Pt$_2$Ni$_3$Cu (space group P2/m)
functional: LDA
DOS near E$_F$ (about ±0.2 eV): 1.560 states/eV per atom

diphosphorus triselenide (space group P2$_1$/c), sheet, 2L
functional: HSE06
VBM depth below vacuum: 5.83 eV

Na$_4$IrO$_4$(001) (space group I4/m), 7.0 Å slab
functional: SevenNet-l3i5 (machine-learned potential)
surface energy σ: 0.43 J m⁻²

ScGaAlInO$_6$ (space group R3), neutral Al-on-Sc antisite, 40-atom host supercell, chemical potentials taken from the elemental phases
functional: r²SCAN
formation energy: 1.79 eV

CdCl2 (space group R-3m), sheet, 2 layers
functional: HSE06@PBE
theoretical E$_{gap}$: 5.09 eV
expt.: bulk CdCl2 (R-3m): band gap 6.4 eV (single crystal, near-normal-incidence reflectance)

K$_4$BePAs (space group R3m), neutral P-on-Be antisite, 28-atom host supercell, chemical potentials taken from the elemental phases
functional: GGA-PBE
formation energy: 0.38 eV

ordered Cd$_{0.2}$Hg$_{0.2}$Zn$_{0.6}$S(11$\bar{2}$0) (space group R3m), 3.9 Å slab
functional: GGA-PBE
remark: doubtful: it includes the strain energy of another functional's geometry
surface energy σ: 0.21 J m⁻²

ordered In$_{0.5}$Al$_{0.5}$P$_{0.5}$Sb$_{0.5}$ (space group Pmm2)
functional: PET-OMat-S (machine-learned potential)
maximum phonon frequency at Γ (simulation cell): 387.6 cm-1

4H-silver(0001), 16.5 Å slab
functional: r²SCAN
DOS near E$_F$ (about ±0.2 eV): 0.276 states/eV per atom

ordered Si$_{1.5}$Ge$_{0.5}$N$_2$O (space group P1)
functional: WC
m$_e$*: 0.52 m_0

Sn$_2$SiHfO$_8$ (space group Pmmm)
functional: GGA-PBE
m$_e$*: 0.29 m_0

hcp cadmium(0001), 13.2 Å slab
functional: r²SCAN
DOS near E$_F$ (about ±0.2 eV): 0.198 states/eV per atom

Ti$_3$MoN$_2$(100) (space group Imm2), 6.2 Å slab
functional: GGA-PBE
vacuum work function: 3.67 eV

Al$_2$Si$_2$O$_7$(001) (space group C2/c), 4.4 Å slab
functional: r²SCAN
VBM depth below vacuum: 6.47 eV

molybdenum mononitride (space group P6$_3$/mmc), Nb substituting for Mo (site 1 of 2), 1 out of 16
functional: PET-OMAD-S (machine-learned potential)
substitutional energy: -1.61 eV

rhombohedral Bi2AlGaO6 (space group R3)
functional: r2SCAN+rVV10
harmonic average of the effective mass of holes over crystal directions: 1.859 m_0
maximum phonon frequency at Γ (simulation cell): 728.2 cm-1

CsSbO$_3$ (space group Pm$\bar{3}$m)
functional: rSCAN
theoretical E$_{gap}$: 0.00 eV

ordered Al$_{0.75}$Ga$_{0.25}$P$_{0.875}$Sb$_{0.125}$ (space group Cm)
functional: GFN1-xTB (tight binding)
atomic volume: 22.1 Å^3/atom

IrCu$_3$Al$_5$(010) (space group Imm2), 6.5 Å slab
functional: GGA-PBEsol
surface energy σ: 1.22 J m⁻²

CuPt-ordered GaAs$_{0.5}$Sb$_{0.5}$(11$\bar{2}$0), 8.3 Å slab
functional: PET-MAD-S 1.6 (machine-learned potential)
surface energy σ: 0.56 J m⁻²

Ta$_3$Se$_5$S, sheet
functional: GGA-PBEsol
mean NN distance: 2.525 angstrom
distance between the outermost atomic planes: 3.332 angstrom
unit-cell edge length a: 5.921 angstrom
average distance from S to its 3 nearest neighbors: 2.451 angstrom
average distance from Se to its 3 nearest neighbors: 2.586 angstrom

ordered AlAs$_{0.5}$Sb$_{0.5}$(11$\bar{2}$0) (space group P3m1), 4.2 Å slab
functional: GGA-PBE
conduction band minimum below the vacuum level: 3.84 eV

wurtzite MgO (space group P63mc), (11-20) surface, 8.3 Å film
functional: GGA-PBEsol
theoretical minimum direct band gap: 3.067 eV
expt.: bulk MgO (Fm-3m): band gap 7.67 eV (ground-state structure, not zinc-blende)

CoNiAl$_2$ (space group P4/mmm), Zn substituting for Co, 1 out of 8
functional: PET-OMat-S (machine-learned potential)
substitutional energy: 1.43 eV